Simulation summary

crystal, symmetry, measured, theory, remark, result
CrGeSe4, C2/m, -, r²SCAN+rVV10, -, Cr 3d PDOS per atom integrated over occupied states 4.8; occupied Cr 3d band centre relative to EF -1.95 eV; Ge 4s PDOS per atom integrated over occupied states 1.4; occupied Ge 4s band centre relative to EF -8.85 eV; Ge 4p PDOS per atom integrated over occupied states 2.3; Se 4p PDOS per atom integrated over occupied states 4.3
AgCuIn₂Se₄, "I4̄2m, #121", "AgCuIn2Se4 (alloy, I-42d): band gap 1.09 eV (film, 300 K, optical transmission)", HSE06 hybrid DFT, -, theoretical VBM–CBM gap 0.63 eV
Sc2RuGa8, P4/mmm, -, r2SCAN meta-GGA, -, average Bader volume of Sc 11.3 Å³; average Bader volume of Ru 19.1 Å³; average Bader volume of Ga 18.0 Å³
BaPa₂N₄, "Fd3̄m, #227", -, HSE06 hybrid DFT, -, theoretical Eg^dir 3.42 eV; theoretical Eg (with SOC) 3.11 eV; theoretical lowest direct bandgap including spin-orbit interaction 3.11 eV
LuO(NO₃), "Aem2, #39", -, r²SCAN+rVV10 shifted to the HSE06 gap, -, direct absorption edge (α = 1 μm⁻¹) 4.91 eV; theoretical absorption onset energy minus bandgap 0.43 eV; direct absorption edge (α = 10 μm⁻¹) 5.57 eV; α_dir(589 nm) 0.00 per μm; ideal solar conversion efficiency of a 0.5 micron thick PV cell without phonon-assisted absorption 0.0 %
Ag₂Au₈Al₃, "Cmmm, #65", -, r2SCAN meta-GGA, -, Bader partial charge averaged over Ag sites 0.19 e; Bader partial charge averaged over Au sites -0.82 e; Bader partial charge averaged over Al sites 2.06 e
Ba₂MnB₆O₁₂, "R3̄, #148", -, r²SCAN+U, -, manganese site moment 4.33 μB
NbO(PO₄), "Pnma, #62", -, r2SCAN meta-GGA, -, distance to the convex hull 11 meV atom⁻¹; cohesive energy (E_coh) 6.12 eV atom⁻¹; ρ 3.69 g/cm3
Cs₂BeBr₄, "Pnma, #62", -, r²SCAN+rVV10, -, Bader partial charge averaged over Cs sites 0.85 e; Bader partial charge averaged over Be sites 1.69 e; Bader partial charge averaged over Br sites -0.85 e
NbTeI₃, "P2/c, #13", -, r²SCAN+rVV10 shifted to the HSE06 gap, -, refractive index at 589 nm for light polarized along b 3.01; refractive index at 589 nm for light polarized at 35° to a 3.49; refractive index at 589 nm at 44° to the c axis 3.62
CsCdRuBr₆, "C2, #5", -, r²SCAN+rVV10, -, minimum ruthenium–bromine bond distance d_min 2.51 Å; minimum cadmium–bromine bond distance d_min 2.74 Å; minimum cesium–bromine bond distance d_min 3.52 Å
Hf₂TaC₃, "Pnma, #62", -, r2SCAN meta-GGA, -, volume 11.9 Å³ per atom
V₄CrGa₄, "I4/mmm, #139", -, r2SCAN meta-GGA, "metallic, and in good metals electrons carry most of the heat", ratio of bulk modulus to shear modulus 1.97; longitudinal sound velocity 5.64 km/s; transverse sound velocity 3.11 km/s; vm 3.46 km/s; Debye temperature (ΘD) 428 K; κ_min 1.1 W/(m K)
Pb₂ZrTiO₆, "Cm, #8", -, r2SCAN meta-GGA, -, ρ 7.81 g/cm3
Na₂CaBiH, "P4/mmm, #123", -, HSE06 hybrid DFT, -, theoretical VBM–CBM gap 0.88 eV
LaCr₂P₂, "I4/mmm, #139", -, r²SCAN + spin-orbit coupling, -, magnetocrystalline anisotropy K 0.52 MJ/m³; E_MAE 0.15 meV per magnetic atom